DFT results

At the PET-OMat-S (machine-learned potential) level, Ti₅HfO₆ (P6̄) shows a Hill-averaged shear modulus G_H of 142.4 GPa, a Young's modulus E in the Hill approximation of 349.9 GPa, an elastic stiffness constant C11 of 375.2 GPa, an elastic stiffness constant C12 of 111.6 GPa, an elastic stiffness constant C13 of 137.7 GPa and an elastic stiffness constant C33 of 412.8 GPa.

At the HSE06@PBE level, Ga₃PAsSb (Imm2) ((001) plane strained biaxially by +1%) shows a calculated band gap E_g of 0.96 eV.

According to GGA-PBEsol, ordered W₀.₂₅Mo₀.₇₅Se₀.₅Te₁.₅ (P6̄m2) has a hole conductivity effective mass (directional harmonic mean) of 1.389 mₑ.

According to SevenNet-l3i5 (machine-learned potential), Cr2MoN3 (P-62m) (P-62m order with 42% unlike pairs) has an energy per atom referenced to the P6̄2m-ordered phase with 50% unlike pairs of 2.235 meV/atom.

At the r²SCAN level, Hf₂ScKO₆ (I4̄2m) shows a mean atomic volume of 12.6 Å^3/atom.

At the HSE03 level, a 2D sheet of ordered W₀.₅Mo₀.₅O₃ (+0.75% in-plane biaxial strain) shows a calculated band gap E_g of 2.24 eV.

At the r²SCAN level, Pb₂Ca (P6₃/mmc) ((0001)-plane biaxial strain: -3%, cell clamped out of plane) shows an average nearest-neighbor distance ⟨d_NN⟩ of 3.223 Å, a d_min(Ca–first shell) of 3.464 Å and a maximum first-shell Ca–neighbour separation r_max of 3.733 Å.

According to DFT-LDA, NbAlPb₂O₆ (Pmm2) has a mean atomic volume of 11.9 Å^3/atom.

At the vdW-DF-cx level, FeBi₂ScO₆ (C2/m) (keeping the RuBi₂FeO₆ lattice) shows a net spin moment of 0.23 Bohr magnetons per atom.

At the rev-vdW-DF2 level, RhTe₂ (P3̄m1) (keeping the CoTe₂ lattice) shows a density of states N(E) averaged over approximately E_F ± 0.2 eV of 0.492 states/eV per atom, a mean Fermi speed of 6.991 10⁵ m/s, a direction-averaged Drude plasma frequency of 5.834 eV, an in-plane Drude plasma frequency of 6.239 eV, an ω_p ∥ c of 4.924 eV and a product of resistivity and electron mean free path, averaged over directions of 11.66 10⁻¹⁶ Ω m².

At the DFT-LDA level, rock-salt BaS (Fm-3m) shows a mean atomic volume of 31.1 Å^3/atom. Experimentally, it has a volume of 32.58 Å³/atom (diffraction).

At the GGA-PBEsol level, NbTiGe₂Si₂ (C2) (+1.5% [010]/[100] shear strain) shows a density of states N(E) averaged over approximately E_F ± 0.2 eV of 0.280 states/eV per atom, an energy relative to the unstrained structure of 1.214 meV/atom and a τ of 1.752 GPa.